DFT results

At the r2SCAN level, Li2CdGeS3Se (Cm) shows a computed band gap of 2.38 eV.

According to SevenNet-0 (machine-learned potential), SrLuAgSSe2 (Cmcm) has a wavenumber of the lowest-lying optical phonon at the Brillouin zone centre (negative if imaginary) of 42.85 cm⁻¹.

At the r2SCAN+D4 level, Lu3Cu3SeS5 (P31m) (applied [1-100]–[11-20] shear of +4.5%) shows a computed band gap of 1.51 eV.

According to MACE-MPA-0+D3(BJ) (machine-learned potential), TiMnIrGe (F-43m) has a polycrystalline P-wave velocity of 5.370 km s⁻¹, a transverse sound velocity v_t of the polycrystalline aggregate of 2.766 km s⁻¹ and a Debye temperature derived from elastic moduli of 387.9 K.

According to LDA, POI3 (Pmn21) has a computed band gap of 2.01 eV.

According to N12, SiCl2F3I (Cmce) (0.5 GPa) has an electron effective mass m* of 1.79 m_0.

According to HSE06, ordered AuTe0.5S0.5 (Cmc21) has a computed band gap of 0.00 eV.

According to PBEsol, WCo7 (Fm-3m) (under biaxial strain of -1% in the (001) plane) has a DOS near E_F (about ±0.2 eV) of 1.056 states/eV per atom, a spin polarization near E_F of -44.66 %, a largest single-site spin moment (m_max) of 1.784 Bohr magnetons, a magnetocrystalline anisotropy energy (MAE, easy axis positive) of 0.035 meV per atom, an E_MCA/V (easy axis positive) of 0.520 MJ/m³ and an atomic orbital magnetic moment (most magnetic element) of 0.052 Bohr magnetons.

According to r2SCAN-L, SrMgAuSi2 (I-4m2) has an E_form of -0.46 eV per atom.

At the HSE06+D3 level, SeO2Cl2 (Fdd2) (8 GPa) shows an average volume per atom of 17.1 Å³ per atom.

At the LDA level, cadmium cyanamide (I-42d) shows a computed band gap of 2.43 eV.

At the rSCAN level, GeSb2Se2Te2 (R-3m) shows an average volume per atom of 27.0 Å³ per atom.

According to vdW-DF-cx, LaCoRhPt3 (Imma) (remark: not the ground state) has a computed band gap of 0.00 eV.

According to SevenNet-l3i5 (machine-learned potential), Mg2Y3Sn (P-3m1) (on the lattice of Mg2Y3Al) has a C44 of 15.68 GPa, a VRH Poisson's ratio of 0.345, a polycrystalline P-wave velocity of 4.170 km s⁻¹, a transverse sound velocity v_t of the polycrystalline aggregate of 2.030 km s⁻¹ and a Debye temperature derived from elastic moduli of 229.6 K.

According to PBEsol+SOC, Mg2TiPb (P4/mmm) (lattice parameters set to Mg2TiHg values) has a DOS near E_F (about ±0.2 eV) of 0.599 states/eV per atom and an average Fermi velocity of 3.709 10⁵ m/s.

According to OFR2, Ti2Nb2Si3 (R-3m) has an E_form of -0.28 eV per atom.

At the vdW-DF-cx level, HfMo3N4 (C2/m) shows an E_form of -1.09 eV per atom.

At the vdW-DF level, LaScAl2O6 (Imm2) (under biaxial strain of +0.8% in the (001) plane) shows a computed direct band gap of 3.722 eV.

According to MEAM (force field), CoCu (Pm-3m) has a K_0 of 156 GPa.

At the rev-vdW-DF2 level, RhTeBr (C2/m) (remark: doubtful) shows an electron effective mass m* of 0.35 m_0.

As measured, unstrained Ru2Ge3 (orthorhombic, Pbcn) has a density of 9.23 g/cm³. At the HSE06 level, Ru2Ge3 (R-3c) (+1% biaxial strain in the (10-10) plane) shows a c-axis length of 18.97 Å, a volumetric mass density of 8.257 g/cm^3, a mean distance to the closest neighbouring atom of 2.405 Å, a shortest Ge nearest-neighbour distance of 2.403 Å, a longest Ge–neighbour distance in the first coordination sphere of 2.517 Å and a strain perpendicular to the (10-10) plane of -0.965 %.

Experiment gives Ga4GeO8 (C2/m) a = 12.169, b = 3.005, c = 9.414 Å (diffraction, on the paper's own axes). According to r2SCAN, alpha-Ga4GeO8 (C2/m) (+1.5% uniaxial strain along [010]) has an a-axis length of 12.16 Å, a b of 3.057 Å, a c-axis length of 9.382 Å, a volumetric mass density of 5.574 g/cm^3, a mean distance to the closest neighbouring atom of 1.858 Å and a shortest O nearest-neighbour distance of 1.833 Å.

According to HSE06, SrPdIrAl5 (Imm2) has a computed band gap of 0.00 eV.

At the MACE-MPA-0 (machine-learned potential) level, ordered SrCd0.5Zn0.5OS (P3m1) shows an average volume per atom of 20.8 Å³ per atom.